Simulation summary

Q: What does mBEEF give for IrBaSO in P2_1/m?
A: The near-Fermi-level density of states (DOS, window half-width ≈ 0.4 eV) is 0.361 states/eV per atom.

Q: What does PET-MAD-S 1.6 (machine-learned potential) give for the (10-10) surface plane of PdZr6Te2 in P-62m (6.7 Å film)?
A: The γ_surf is 1.37 J m-2.

Task: estimate the r2SCAN+SOC result for a substitutional I impurity at the Te site (I_Te) in SnCu2MgTe4 in P-42m (1 in 16) (remark: doubtful: the average over energy may be far from the value at the Fermi level itself, and can even change the other way).
Answer: near-Fermi-level density of states (DOS, window half-width ≈ 0.4 eV) 0.155 states/eV per atom

Q: What does r²SCAN give for the (001) surface plane of Nb2Cu3O8 in P-1 (5.8 Å film) (remark: not the ground state)?
A: The ionization potential (IP) is 6.61 eV.

Q: What does r²SCAN give for Ni8Ta in I4/mmm?
A: The unit cell dimension a is 7.534 Å and the unit-cell parameter c is 3.537 Å.

Q: What does r2SCAN+D3(BJ) give for the (110) surface plane of Zn2AgPd in Fm-3m (6.5 Å film)?
A: The near-Fermi-level density of states (DOS, window half-width ≈ 0.2 eV) is 0.369 states/eV per atom.

Task: estimate the r2SCAN+SOC result for UNa2I6 in R-3.
Answer: net magnetization 0.21 μ_B/atom

Task: estimate the SG4 result for a substitutional Hf impurity at the Y site (Hf_Y) (next to 4 Al and 4 Zn) in Al3ZnY4 in P4/mmm (25% Hf).
Answer: near-Fermi-level density of states (DOS, window half-width ≈ 0.4 eV) 0.542 states/eV per atom

Q: What does CAM-B3LYP give for a substitutional Te impurity at the Hf site (Te_Hf) in CdI2-type hafnium diselenide (25% Te) (remark: doubtful: differences from other cells or methods may come from unequal k-meshes, smearings or other settings)?
A: The computed largest gap near E_F is 3.959 eV and the computed gap between the highest occupied and lowest unoccupied levels is 3.959 eV.
When undoped HfSe2 (P-3m1) is measured, the band gap is 1.1 eV.

Q: What does r²SCAN give for a substitutional Sn impurity at the vanadium site (Sn_V) (site 6 of 6) in V2MgO4 in P3m1 (1 in 12)?
A: The near-Fermi-level density of states (DOS, window half-width ≈ 0.4 eV) is 0.385 states/eV per atom, the electron spin polarization in an energy window around E_F is 98.09 %, the net magnetic moment of the simulation cell (spin only) is 21 μ_B and the maximum local spin moment is 1.632 μ_B.

Task: estimate the PET-OMat-S (machine-learned potential) result for NiPtAl in Pnma.
Answer: G_Hill 63.44 GPa, Hill Young's modulus E_H 170.8 GPa, maximum phonon frequency at Γ (simulation cell) 334.2 1/cm, ΔH_mix relative to Ni2Al (Pnma) and Pt2Al (Pnma) -46.08 meV/atom, ν (Hill average) 0.346 and polycrystalline P-wave velocity 4.807 km s⁻¹

Task: estimate the HSE12 result for the (010) surface plane of ZnBeTe2 in Pna2_1 (12.4 Å film).
Answer: conduction band minimum below the vacuum level 2.82 eV